Calculated properties

[HSE06] tetragonal perovskite HfO₃Sr, Sb replacing Hf, 1 in every 6 substituted (remark: doubtful: the run may have ended in a false, metastable or unconverged electronic or spin state): calculated maximum gap around the Fermi energy = 3.463 eV, net spin magnetization integrated over the cell = 0.000 μ_B, largest atomic spin magnetic moment = 0.000 μ_B; vs experiment: undoped HfO3Sr (cubic perovskite, Pm-3m): band gap 6.1 eV
[HSE06] RbSr2TaO5 in Immm, (100) surface, 8.0 Å film: specific surface energy = 0.8 J/m²
[HSE06@PBE] ordered Sn₀.₁Si₀.₄Ge₀.₅ in Imm2, #44, neutral Sn on the Ge site (site 5 of 5), 30-atom simulation cell: calculated maximum gap around the Fermi energy = 0.720 eV, calculated energy gap between occupied and unoccupied states = 0.720 eV
[PBEsol+D3(BJ)] (100)-oriented Na₂O₄PTl surface in I4̄2m, #121, 14.1 Å slab: ionization potential (IP) = 5.4 eV
[r2SCAN] Ga₂Ru₈TaZr₅ in P2/m, #10: calculated E_gap = 0.0 eV
[HSE06] NbCo2Al3 in P4/mmm, neutral Nb-on-Al antisite (8-fold site), 24-atom cell: D(E) averaged from about 0.4 eV below to about 0.4 eV above E_F = 0.395 states/eV per atom
[rVV10] Nb2W2S5Te3 in P3m1, neutral Te-on-S antisite (site 5 of 5), 36-atom cell: D(E) averaged from about 0.4 eV below to about 0.4 eV above E_F = 0.488 states/eV per atom
[PBEsol] Cu₅Pt₅Y₂ in Pmmm, #47, neutral Y on the Pt site (next to 4 Cu, 5 Pt and 3 Y), 24-atom simulation cell: D(E) averaged from about 0.4 eV below to about 0.4 eV above E_F = 0.421 states/eV per atom
[HSE06+D3(BJ)] BiNiZr in Cmcm, #63, 2D slab, 1-layer (remark: doubtful): WF = 4.3 eV
[r2SCAN] (110)-oriented Co₅Ir₄ surface in I4/mmm, #139, 11.0 Å slab: D(E) averaged from about 0.2 eV below to about 0.2 eV above E_F = 1.082 states/eV per atom, spin polarization near the Fermi level = -23.67 %, largest atomic spin magnetic moment = 2.115 μ_B
[vdW-DF2] Al₄Pt₃TiY₂ in P4̄m2, #115, neutral Al on the Pt site (8-fold site), 30-atom simulation cell: D(E) averaged from about 0.4 eV below to about 0.4 eV above E_F = 0.677 states/eV per atom
[PBEsol] La₂MgP₂ in P4/mbm, #127: B_0 = 73 GPa
[EAM (force field)] MoTi₄ in P2₁/m, #11 (remark: doubtful: it relaxed to a cell whose proportions differ from the given one's by over 8%): B_0 = 128 GPa
[DD-r2SCANH] FGdS in P4/nmm, #129: calculated maximum gap around the Fermi energy = 2.167 eV, calculated energy gap between occupied and unoccupied states = 2.167 eV, largest atomic spin magnetic moment = 6.989 μ_B; vs experiment: band gap 2.53 eV (optical absorption edge)
[N12] La3CdAlS7 in P63, neutral S vacancy (site 2 of 3), 24-atom cell, from the pure elements (remark: doubtful: it includes the strain energy of another functional's geometry): energy of formation = 2.5 eV
[WC] (110)-oriented BiInPd₂Ti₂ surface in I4̄2d, #122, 4.4 Å slab (remark: doubtful: it includes the strain energy of another functional's geometry): specific surface energy = 1.4 J/m²